Computed values

C₄H₁₂F₄O₂Se₂Sn₂ (P-1, No. 2), under 4 GPa pressure | r2SCAN+D3(BJ)-ATM | computed minimum vertical band gap: 3.952 eV
3R-GaSe, +2.4% strain applied along the [1-100] axis | HSE06+D3 | computed minimum vertical band gap: 1.641 eV | ΔE vs. the undeformed cell: 3.725 meV/atom | uniaxial tensile stress (negative in compression): 2.115 GPa; vs experimental value: unstrained GaSe (R3m): band gap = 2.0 eV
ZnAc₂O₄ (zinc actinium oxide) (I4/mmm, No. 139), biaxially strained by +0.5% in the (001) plane | r2SCAN meta-GGA | computed minimum vertical band gap: 3.460 eV
YTaO₄ (yttrium tantalum oxide) (Cmc2₁, No. 36), -1.5% strain applied along the [001] axis | HSE06 hybrid DFT | computed minimum vertical band gap: 5.311 eV; vs experimental value: unstrained YTaO4 (C2/c): band gap = 5.0 eV (transmittance)
C₆H₄F₄Br₂P₂ (P-1, No. 2), under 4.5 GPa pressure | HSE06+D3 | computed minimum vertical band gap: 3.669 eV
ordered Sn₀.₅Si₀.₅O₂ (P312, No. 149), +3% (0001) biaxial strain, out-of-plane dimension fixed | HSE06 hybrid DFT | computed minimum vertical band gap: 3.793 eV
Ca₃ScNP₂ (Immm, No. 71) | HSEsol | computed minimum vertical band gap: 1.337 eV
CuBiS₂ (copper bismuth sulfide) (I-42d, No. 122) | HSE03 | computed minimum vertical band gap: 1.331 eV; vs experimental value: CuBiS2 (Pnma): band gap = 1.65 eV
C₄H₉NO₄Te (Pc, No. 7) | HSE06+D3 | computed minimum vertical band gap: 4.411 eV
C₁₃H₁₁Br₂N₂Sb (Cm, No. 8), under 2 GPa pressure | BEEF-vdW | computed minimum vertical band gap: 2.135 eV
Ge2Bi2Te5, sheet | HSE12s | computed minimum vertical band gap: 1.228 eV
HfTi7O16 (P1), -1% uniaxial strain along [001] | GW (G0W0 from r2SCAN) | computed minimum vertical band gap: 3.864 eV
Al3Ga2P2As3 (Cm) | B1WC | computed minimum vertical band gap: 2.604 eV
K2CdSi (Cmcm) | r2SCAN0 | computed minimum vertical band gap: 1.561 eV
InSiS₃ (P-31m, No. 162) | SCAN | computed minimum vertical band gap: 2.400 eV
HgPbZn8Se6Te4 (C2) | HSE06 hybrid DFT | computed minimum vertical band gap: 1.677 eV
MgAl₂O₄ (magnesium aluminum oxide) (R3m, No. 160) | HSE06 hybrid DFT | computed minimum vertical band gap: 6.694 eV
C₇H₃F₂As (P2₁/m, No. 11) | AK13 | computed minimum vertical band gap: 2.652 eV
C4H10N4O2 (P-1), at 2 GPa | HSE06+D3 (remark: doubtful: the cell may not be fully relaxed) | computed minimum vertical band gap: 6.435 eV | harmonic mean of the directional hole effective masses: 6.708 m_0
HfPt2S2Se4 (P3m1), at 0.5 GPa | HSE12s | computed minimum vertical band gap: 1.497 eV
C₅H₈NO₃PSe (P2₁/c, No. 14) | DD-RSH-CAM | computed minimum vertical band gap: 5.201 eV
BeCdHg₄Zn₂Te₈ (Cm, No. 8), under 4 GPa pressure | HSE06 hybrid DFT | computed minimum vertical band gap: 0.977 eV
CdGaAsSe (R3m, No. 160) | M06-SX | computed minimum vertical band gap: 1.093 eV
LiIn₅S₄Se₄ (P-42m, No. 111) | HSE06 hybrid DFT | computed minimum vertical band gap: 2.123 eV